First-principles data

1. Li4MgMnN4 (Pmmn): r2SCAN, harmonic lowest optical phonon at Γ (negative if imaginary) by r2SCAN 153 cm⁻¹, highest phonon at Γ without the LO shift by r2SCAN 858 cm⁻¹, lowest phonon among the waves that double the cell (negative if imaginary) by r2SCAN 90 cm⁻¹, most imaginary phonon (negative, or 0 if there is none) by r2SCAN 0 cm⁻¹, top of the phonon spectrum by r2SCAN 866 cm⁻¹, mean phonon frequency by r2SCAN 432 cm⁻¹
2. Au₃GaO₄ (Cmmm): r2SCAN, harmonic lowest optical phonon at Γ (negative if imaginary) by r2SCAN 71 cm⁻¹, highest phonon at Γ without the LO shift by r2SCAN 729 cm⁻¹, lowest phonon among the waves that double the cell (negative if imaginary) by r2SCAN -40 cm⁻¹, most imaginary phonon (negative, or 0 if there is none) by r2SCAN -40 cm⁻¹, top of the phonon spectrum by r2SCAN 739 cm⁻¹
3. Ni₄AlSi₃ (P6̄m2): r2SCAN, harmonic lowest optical phonon at Γ (negative if imaginary) by r2SCAN 67 cm⁻¹, highest phonon at Γ without the LO shift by r2SCAN 408 cm⁻¹, lowest phonon among the waves that double the cell (negative if imaginary) by r2SCAN 13 cm⁻¹, most imaginary phonon (negative, or 0 if there is none) by r2SCAN 0 cm⁻¹, top of the phonon spectrum by r2SCAN 436 cm⁻¹, mean phonon frequency by r2SCAN 246 cm⁻¹
4. Ca5P3 (P63/mcm): r2SCAN+rVV10, harmonic lowest optical phonon at Γ (negative if imaginary) by r2SCAN -31 cm⁻¹, highest phonon at Γ without the LO shift by r2SCAN 303 cm⁻¹, lowest phonon among the waves that double the cell (negative if imaginary) by r2SCAN -20 cm⁻¹, most imaginary phonon (negative, or 0 if there is none) by r2SCAN -31 cm⁻¹, top of the phonon spectrum by r2SCAN 333 cm⁻¹
5. Cd₄AsPI₂ (I4̄2m): r2SCAN+rVV10, harmonic lowest optical phonon at Γ (negative if imaginary) by r2SCAN 36 cm⁻¹, highest phonon at Γ without the LO shift by r2SCAN 336 cm⁻¹, lowest phonon among the waves that double the cell (negative if imaginary) by r2SCAN 19 cm⁻¹, most imaginary phonon (negative, or 0 if there is none) by r2SCAN 0 cm⁻¹, top of the phonon spectrum by r2SCAN 346 cm⁻¹, mean phonon frequency by r2SCAN 119 cm⁻¹
6. zirconium dioxide (C2/m): r2SCAN, harmonic lowest optical phonon at Γ (negative if imaginary) by r2SCAN 87 cm⁻¹, highest phonon at Γ without the LO shift by r2SCAN 860 cm⁻¹, lowest phonon among the waves that double the cell (negative if imaginary) by r2SCAN 32 cm⁻¹, most imaginary phonon (negative, or 0 if there is none) by r2SCAN 0 cm⁻¹, top of the phonon spectrum by r2SCAN 937 cm⁻¹, mean phonon frequency by r2SCAN 359 cm⁻¹; vs lab value: ZrO2 (monoclinic, P21/c): highest zone-centre phonon 753 cm⁻¹ (powder, Raman spectroscopy)
7. Zn₂Co₃IrS₈ (P4̄3m): r2SCAN, harmonic lowest optical phonon at Γ (negative if imaginary) by r2SCAN 98 cm⁻¹, highest phonon at Γ without the LO shift by r2SCAN 430 cm⁻¹, lowest phonon among the waves that double the cell (negative if imaginary) by r2SCAN 56 cm⁻¹, most imaginary phonon (negative, or 0 if there is none) by r2SCAN 0 cm⁻¹, top of the phonon spectrum by r2SCAN 430 cm⁻¹, mean phonon frequency by r2SCAN 267 cm⁻¹
8. LiSc₃Ga₂H₄ (P4/mmm): r2SCAN, harmonic lowest optical phonon at Γ (negative if imaginary) by r2SCAN 107 cm⁻¹, highest phonon at Γ without the LO shift by r2SCAN 1241 cm⁻¹, lowest phonon among the waves that double the cell (negative if imaginary) by r2SCAN -32 cm⁻¹, most imaginary phonon (negative, or 0 if there is none) by r2SCAN -32 cm⁻¹, top of the phonon spectrum by r2SCAN 1293 cm⁻¹
9. ordered Mg₀.₂₅Zn₀.₇₅S (C2): r2SCAN, harmonic lowest optical phonon at Γ (negative if imaginary) by r2SCAN 39 cm⁻¹, highest phonon at Γ without the LO shift by r2SCAN 384 cm⁻¹, lowest phonon among the waves that double the cell (negative if imaginary) by r2SCAN 21 cm⁻¹, most imaginary phonon (negative, or 0 if there is none) by r2SCAN 0 cm⁻¹, top of the phonon spectrum by r2SCAN 393 cm⁻¹, mean phonon frequency by r2SCAN 204 cm⁻¹
10. calcium carbonate (C2/c): r2SCAN, harmonic lowest optical phonon at Γ (negative if imaginary) by r2SCAN 141 cm⁻¹, highest phonon at Γ without the LO shift by r2SCAN 1395 cm⁻¹, lowest phonon among the waves that double the cell (negative if imaginary) by r2SCAN 87 cm⁻¹, most imaginary phonon (negative, or 0 if there is none) by r2SCAN 0 cm⁻¹, top of the phonon spectrum by r2SCAN 1395 cm⁻¹, mean phonon frequency by r2SCAN 524 cm⁻¹; vs lab value: CaCO3 (Pnma): highest zone-centre phonon 1575 cm⁻¹ (298 K, Raman spectroscopy)
11. Zr3NbRu4B8 (Pm): r2SCAN, harmonic lowest optical phonon at Γ (negative if imaginary) by r2SCAN 112 cm⁻¹, highest phonon at Γ without the LO shift by r2SCAN 861 cm⁻¹, lowest phonon among the waves that double the cell (negative if imaginary) by r2SCAN 81 cm⁻¹, most imaginary phonon (negative, or 0 if there is none) by r2SCAN 0 cm⁻¹, top of the phonon spectrum by r2SCAN 863 cm⁻¹, mean phonon frequency by r2SCAN 384 cm⁻¹
12. Cr₂CoGa (Immm): r2SCAN, harmonic lowest optical phonon at Γ (negative if imaginary) by r2SCAN 155 cm⁻¹, highest phonon at Γ without the LO shift by r2SCAN 302 cm⁻¹, lowest phonon among the waves that double the cell (negative if imaginary) by r2SCAN 117 cm⁻¹, most imaginary phonon (negative, or 0 if there is none) by r2SCAN 0 cm⁻¹, top of the phonon spectrum by r2SCAN 302 cm⁻¹, mean phonon frequency by r2SCAN 209 cm⁻¹